Calculated properties

Sn2TiTaO6 (Pmm2), -1% biaxial strain in the (001) plane | r2SCAN | lattice constant a 3.936 Å | lattice constant b 7.944 Å | lattice constant c 4.179 Å | density 7.144 g/cm³ | mean distance to the nearest neighbour 1.984 Å | shortest distance from Ta to its first shell of neighbours 1.837 Å
ordered Zr0.5Ti0.5O2 (C2/m, No. 12), uniaxial strain ∥ [010]: +0.8% | PBEsol | lattice constant a 12.67 Å | lattice constant b 3.898 Å | lattice constant c 6.760 Å | density 4.223 g/cm³ | mean distance to the nearest neighbour 1.911 Å | shortest distance from O to its first shell of neighbours 1.758 Å; vs expt.: unstrained Zr0.5Ti0.5O2 (orthorhombic, Pbcn): density = 5.15 g/cm³ (theoretical density from unit cell)
Si8C7Ge (P3m1, No. 156) | rev-vdW-DF2 | lattice constant a 3.071 Å | lattice constant c 23.48 Å | density 3.302 g/cm³ | mean distance to the nearest neighbour 1.924 Å
ordered Ba0.5Ca0.5GaBi (P2/m, No. 10), uniaxial strain ∥ [100]: +2.4% | PBEsol | lattice constant a 4.653 Å | lattice constant b 4.430 Å | lattice constant c 8.966 Å | density 6.607 g/cm³ | mean distance to the nearest neighbour 2.884 Å | shortest distance from Ba to its first shell of neighbours 3.675 Å
InAu2PtGd3 (Pnma, No. 62) | PBE+U | lattice constant a 16.51 Å | lattice constant b 4.591 Å | lattice constant c 8.832 Å
SiC (P63mc), +1.6% biaxial strain in the (0001) plane | PBE | lattice constant a 3.144 Å | lattice constant c 40.38 Å | density 3.082 g/cm³ | mean distance to the nearest neighbour 1.903 Å | shortest distance from C to its first shell of neighbours 1.901 Å | longest distance from C to its first shell of neighbours 1.920 Å; vs expt.: unstrained SiC (alpha, P63mc): density = 3.15 g/cm³ (single crystal, whisker, from specific gravity)
Hg2MgTe3 (I-4m2, No. 119), uniaxial strain ∥ [110]: -1.6% | PBEsol | lattice constant a 4.588 Å | lattice constant c 19.44 Å | density 6.562 g/cm³ | mean distance to the nearest neighbour 2.801 Å | shortest distance from Mg to its first shell of neighbours 2.786 Å | longest distance from Mg to its first shell of neighbours 2.786 Å
ordered Ta0.25Nb0.75As0.5P0.5 (Cm, No. 8), uniaxial strain ∥ [010]: -2.4% | PBE | lattice constant a 12.16 Å | lattice constant b 3.322 Å | lattice constant c 6.890 Å | density 8.345 g/cm³ | mean distance to the nearest neighbour 2.553 Å | shortest distance from As to its first shell of neighbours 2.604 Å
Al2Ga4InYN8 (Pm, No. 6), uniaxial strain ∥ [100]: +1.2% | PBEsol | lattice constant a 5.768 Å | lattice constant b 3.256 Å | lattice constant c 10.58 Å | density 5.420 g/cm³ | mean distance to the nearest neighbour 1.948 Å | shortest distance from Y to its first shell of neighbours 2.123 Å
V2CuN2O10 (P2_1/c, No. 14) | PBE+U | lattice constant a 10.47 Å | lattice constant b 6.056 Å | lattice constant c 7.089 Å | β of the conventional cell 107.8 °
Co4HfZrSi4 (C2/m) | PBE | lattice constant a 10.33 Å | lattice constant b 3.736 Å | lattice constant c 7.469 Å | density 7.632 g/cm³ | mean distance to the nearest neighbour 2.367 Å | β of the conventional cell 111.2 °
Cu2Sb-type Mn2Sb | PBE | lattice constant a 3.904 Å | lattice constant c 6.516 Å | density 7.746 g/cm³ | mean distance to the nearest neighbour 2.686 Å | shortest distance from Sb to its first shell of neighbours 2.756 Å | longest distance from Sb to its first shell of neighbours 2.776 Å; vs expt.: a = 4.08, c = 6.56 Å (Cu2Sb type), density = 7 g/cm³ (tetragonal, 298 K)
InY2AlN4 (P3m1), +0.5% biaxial strain in the (0001) plane | PBEsol | lattice constant a 3.615 Å | lattice constant c 10.90 Å | density 5.055 g/cm³ | mean distance to the nearest neighbour 2.087 Å | shortest distance from In to its first shell of neighbours 2.170 Å | longest distance from In to its first shell of neighbours 2.179 Å
LaNd (R-3m, No. 166), -1.5% (0001) biaxial strain | PBE | lattice constant a 3.627 Å | lattice constant c 18.25 Å | density 6.785 g/cm³ | mean distance to the nearest neighbour 3.627 Å | shortest distance from La to its first shell of neighbours 3.627 Å | longest distance from La to its first shell of neighbours 3.693 Å
CoMnP (Pnma, No. 62) | PBE | lattice constant a 5.879 Å | lattice constant b 3.448 Å | lattice constant c 6.671 Å | density 7.115 g/cm³ | mean distance to the nearest neighbour 2.258 Å | shortest distance from P to its first shell of neighbours 2.184 Å; vs expt.: a = 5.96, b = 3.49, c = 6.717 Å (diffraction, on the paper's own axes)
ordered In0.5Ga0.5As (P3m1, No. 156), -0.75% (11-20) biaxial strain | PBEsol | lattice constant a 4.130 Å | lattice constant c 6.799 Å | density 5.491 g/cm³ | mean distance to the nearest neighbour 2.499 Å | shortest distance from In to its first shell of neighbours 2.577 Å | longest distance from In to its first shell of neighbours 2.621 Å
Pd2NBr (P4_2, No. 77) | PBE | lattice constant a 7.307 Å | lattice constant c 6.206 Å | density 6.149 g/cm³ | mean distance to the nearest neighbour 2.033 Å
HT-clinoenstatite MgSiO3 | PBE | lattice constant a 10.18 Å | lattice constant b 8.836 Å | lattice constant c 5.367 Å | density 2.994 g/cm³ | mean distance to the nearest neighbour 1.710 Å | β of the conventional cell 112.7 °; vs expt.: MgSiO3 (enstatite, Pbca): density = 3.21 g/cm³ (specific gravity)
HfSn3S8 (R-3m), -1% uniaxial strain along [1-100] | PBE | lattice constant a 7.414 Å | lattice constant c 18.14 Å | density 4.535 g/cm³ | mean distance to the nearest neighbour 2.581 Å | shortest distance from Hf to its first shell of neighbours 2.573 Å | longest distance from Hf to its first shell of neighbours 2.579 Å
Ni2FeMn (Pmmm, No. 47) | PBEsol (remark: not the ground state) | lattice constant a 2.442 Å | lattice constant b 3.550 Å | lattice constant c 4.901 Å | density 8.917 g/cm³ | mean distance to the nearest neighbour 2.442 Å | shortest distance from Fe to its first shell of neighbours 2.442 Å
ordered In0.5Al0.5SnO3 (R3, No. 146), -0.5% (0001) biaxial strain | PBEsol | lattice constant a 5.414 Å | lattice constant c 14.50 Å | density 6.433 g/cm³ | mean distance to the nearest neighbour 2.003 Å | shortest distance from Sn to its first shell of neighbours 2.061 Å | longest distance from Sn to its first shell of neighbours 2.238 Å
InGaSe2 (P3m1), +1.5% biaxial strain in the (0001) plane | r²SCAN+D3(BJ) | lattice constant a 3.938 Å | lattice constant c 32.85 Å | density 5.156 g/cm³ | mean distance to the nearest neighbour 2.559 Å | shortest distance from Se to its first shell of neighbours 2.513 Å | longest distance from Se to its first shell of neighbours 2.626 Å
InVCSn (P3m1, No. 156), 2 GPa | PBE | lattice constant a 3.413 Å | lattice constant c 7.651 Å | density 6.380 g/cm³ | mean distance to the nearest neighbour 2.148 Å | shortest distance from Sn to its first shell of neighbours 2.865 Å | longest distance from Sn to its first shell of neighbours 2.865 Å
W4Mo3 (Fmm2), +2% uniaxial strain along [010] | PBEsol | lattice constant a 3.133 Å | lattice constant b 4.537 Å | lattice constant c 30.93 Å | density 15.46 g/cm³ | mean distance to the nearest neighbour 2.705 Å | shortest distance from W to its first shell of neighbours 2.703 Å
ordered In0.5Al0.5P0.5As0.5 (Pmm2, No. 25), -1.2% (001) biaxial strain | PBE | lattice constant a 4.060 Å | lattice constant b 4.088 Å | lattice constant c 5.920 Å | density 4.187 g/cm³ | mean distance to the nearest neighbour 2.466 Å | shortest distance from P to its first shell of neighbours 2.411 Å
ZrTaN2 (P3m1, No. 156), 6 GPa | PBE | lattice constant a 3.273 Å | lattice constant c 5.962 Å | density 9.009 g/cm³ | mean distance to the nearest neighbour 2.027 Å | shortest distance from Ta to its first shell of neighbours 1.970 Å | longest distance from Ta to its first shell of neighbours 2.081 Å
Fe2CdO4 (I4_1/amd, No. 141) | PBE+U | lattice constant a 6.226 Å | lattice constant c 8.871 Å
Cu5PtGd (Pnma, No. 62) | PBE+U | lattice constant a 8.631 Å | lattice constant b 4.940 Å | lattice constant c 10.09 Å
ordered ZnS0.6Se0.2Te0.2 (Imm2, No. 44), -1% (001) biaxial strain | r2SCAN | lattice constant a 3.928 Å | lattice constant b 3.929 Å | lattice constant c 28.06 Å | density 4.830 g/cm³ | mean distance to the nearest neighbour 2.393 Å | shortest distance from S to its first shell of neighbours 2.352 Å
ordered Zr0.5Hf0.5O2 (P2_1/c, No. 14), uniaxial strain ∥ [001]: -1.5% | PBEsol | lattice constant a 5.793 Å | lattice constant b 4.890 Å | lattice constant c 5.728 Å | density 7.365 g/cm³ | mean distance to the nearest neighbour 2.083 Å | shortest distance from Hf to its first shell of neighbours 2.081 Å
Ge4SnC3 (P3m1), +1.5% biaxial strain in the (0001) plane | PBE | lattice constant a 3.566 Å | lattice constant c 12.06 Å | density 5.564 g/cm³ | mean distance to the nearest neighbour 2.009 Å | shortest distance from Sn to its first shell of neighbours 2.204 Å | longest distance from Sn to its first shell of neighbours 2.204 Å
anti-CdCl2-type Cs2O (R-3m) | r2SCAN | lattice constant a 4.204 Å | lattice constant c 20.21 Å | density 4.539 g/cm³ | mean distance to the nearest neighbour 2.860 Å | shortest distance from O to its first shell of neighbours 2.860 Å | longest distance from O to its first shell of neighbours 2.860 Å; vs expt.: a = 4.25, c = 18.967 Å (anti-CdCl2 type), density = 4.65 g/cm³